{"compound": "Mn₃NZn antiperovskite", "method": "r²SCAN", "remark": "doubtful: two programs disagree under PBEsol", "lattice parameter along the a axis [Å]": 3.952, "ρ [g cm⁻³]": 6.567, "mean nearest-neighbour (NN) spacing [Å]": 2.140, "experimental value": "a = 3.9 Å (cubic, 298 K)"}
{"compound": "Hf₃S₈Sr₂", "space_group": "C2/m, #12", "system": "P = 4 GPa", "method": "rSCAN", "computed E_g [eV]": 1.93}
{"compound": "Al₄N₃Sb", "space_group": "Cm, #8", "method": "r²SCAN", "average DOS within approximately ±0.2 eV of the Fermi level [states/eV per atom]": 0.227}
{"compound": "alpha-Ga2O3", "space_group": "R-3c", "system": "-3.6% biaxial strain in the (10-10) plane, other dimensions held", "method": "r²SCAN", "mean nearest-neighbour (NN) spacing [Å]": 1.871, "shortest O–neighbor distance in the first coordination shell [Å]": 1.866, "first-shell O bond distance (max.) [Å]": 2.048}
{"compound": "Al₃Nb₂TaTi₃W₃", "space_group": "Imm2, #44", "system": "(001) plane strained biaxially by +2%, remaining dimensions unchanged", "method": "TPSS", "computed E_g [eV]": 0.00}
{"compound": "SrTiP2O8", "space_group": "C2/m", "system": "on the lattice of SrHfP2O8", "method": "HISS", "computed E_g [eV]": 4.96, "experimental value": "unstrained SrTiP2O8 (phase not stated): optical gap = 3.6 eV (UV absorption edge, UV-Vis absorption)"}
{"compound": "FOSc", "space_group": "F4̄3m, #216", "method": "B1WC", "mean atomic volume [A^3/atom]": 10.5, "experimental value": "FOSc (P21/c): volume = 11.46 Å³/atom (diffraction)"}
{"compound": "AlCHfSc₂", "space_group": "P4/mmm, #123", "method": "PBEsol", "average DOS within approximately ±0.4 eV of the Fermi level [states/eV per atom]": 0.391, "maximum zone-centre vibrational frequency of the computational cell [cm^-1]": 585.0}